With GGA-PBE, we obtain for ordered CsBr$_{0.3}$Cl$_{0.7}$ [Cmmm, No. 65] a formation energy of -1.9 eV/atom.

With r²SCAN, we obtain for AgHg$_{2}$GaTe$_{4}$ [P-4m2, No. 115] a formation energy of -0.2 eV/atom.

Calculations on MnFe$_{2}$SiO$_{6}$ [P-1, No. 2] with GGA-PBE yield a magnetic moment of 0.0 μB/atom.

Experiment gives CsCdCl3 (P63/mmc) an optical gap of 4.75 eV (optical absorption). With r²SCAN+rVV10, we obtain for cubic CsCdCl3 [Pm-3m] a computed band gap of 2.5 eV.

Measurements on Y3GaO6 (Cmc21) find a band gap of 5.49 eV (powder, UV-visible absorption). Calculations on Y$_{3}$GaO$_{6}$ [Cmc2$_{1}$, No. 36] with HSE yield a computed band gap of 5.5 eV.

With r²SCAN, we obtain for Sm$_{3}$NiAl$_{3}$Ge$_{2}$ [P-62m, No. 189] a density of 6.73 g/cm³ and a states at Fermi level of 0.401 per eV per atom.

With r²SCAN, we obtain for Mg$_{2}$V$_{3}$N$_{5}$ [P-1, No. 2] (NSP calculation) a volume of 9 Å³/atom.

With r²SCAN+U, we obtain for BaLaTi$_{2}$O$_{6}$ [Fm-3m, No. 225] a volume of 13 Å³/atom.

With r²SCAN, we obtain for ScAuAl [P-62m] a magnetic moment of 0.0 μB/atom.

With r²SCAN, we obtain for NaYPb [P63/mmc] a volume of 28 Å³/atom.

Calculations on Y$_{2}$PtI$_{2}$ [P-3m1, No. 164] with GGA-PBE yield a formation energy of -1.3 eV/atom.

Calculations on La6Pt3Cd2As7 [R3m] with r²SCAN yield a density of 8.06 g/cm³, an energy above competing phases of 30 meV/atom, a cohesive energy of 4.86 eV/atom and a states at Fermi level of 0.24 per eV per atom.